Simulation summary

PET-MAD-S 1.6 (machine-learned potential) predicts that Al6TaTi2 (space group C222) (20 GPa) has a V/N of 14.2 Å³ per atom. PBE predicts that MnCoTe2S2 (space group Pm) has a V/N of 18.7 Å³ per atom. PBEsol predicts that CaCd4Sb4Sr (space group P-3m1) (ε_biax = +0.5% in the (0001) plane) has a V/N of 29.0 Å³ per atom. PBEsol gives Ir2NiPtSi4 (space group Pm) a V/N of 13.9 Å³ per atom. r2SCAN gives MgO8Ti4 (space group R-3m) (ε_biax = -1.6% in the (0001) plane) a V/N of 11.0 Å³ per atom. PET-OMat-S (machine-learned potential) gives AlGaN2 (space group P3m1) (ε_biax = +0.75% in the (11-20) plane) a V/N of 11.3 Å³ per atom. PET-MAD-S 1.6 (machine-learned potential) predicts that PbTe (lead telluride) (space group Fm-3m) has a V/N of 35.2 Å³ per atom. Measurements on PbTe (Fm-3m) find a volume of 33.36 Å³/atom (120 K, diffraction). PBEsol predicts that CsCl-type FeTi has a V/N of 12.4 Å³ per atom. Experimentally, it has a volume of 13.18 Å³/atom (diffraction).